Calculated properties

monoclinic magnesium mercury selenide (MgHgSe2) in Cm, monoclinic by optB86b-vdW (remark: doubtful: it includes the strain energy of another functional's geometry) → E_form -0.69 eV per atom
orthorhombic tantalum niobium nitride (TaNb2N5) in Cmc21, orthorhombic by PBEsol → E_form -1.02 eV per atom
trigonal Ni2In3 intermetallic in P-3m1, trigonal by PBEsol → E_form -0.20 eV per atom [measured: formation enthalpy = -103.6 kJ/mol (298.15 K, experimental value quoted from Schmid)]
Ba4CuZn in P4/mmm by optPBE-vdW → E_form -0.13 eV per atom
monoclinic Ge2PtS6 in C2/m, monoclinic by r2SCAN+rVV10 → E_form -0.47 eV per atom
cubic LiZrIrPb intermetallic in F-43m, cubic by PBEsol → E_form -0.54 eV per atom
monoclinic Sr2HgO2Br2 in C2/m, monoclinic by r2SCAN-L → E_form -2.13 eV per atom
orthorhombic Co2Al2SiGe in Imma, orthorhombic by r2SCAN → E_form -0.34 eV per atom